Simulation summary

Experimentally, MnWO4 (P2/c) has a refractive index of 2.22 (huebnerite, at 589 nm) and a size of the birefringence of 0.13 (hübnerite, single crystal, at 589 nm). r2SCAN+U with independent particles and HSE06's gap, at 589 nm predicts that huebnerite MnWO4 (after r2SCAN+U structural relaxation) has a refractive index n of 2.35 and a n_max − n_min of 0.208.
PBE0 gives hexagonal Cs2W3O9(TeO3) [P6_3, No. 173] a calculated lowest direct bandgap of 4.89 eV.
BLYP gives CsTi3Bi5 [P6/mmm] a net magnetization of 0.00 μB per atom.
In experiments on CuAlO2 (R-3m), the static permittivity is 9.3 (single crystal, in the basal plane, infrared reflectance and fringe fit). r2SCAN+D4 gives delafossite CuAlO2 [R-3m] a static dielectric constant κ of 9.0.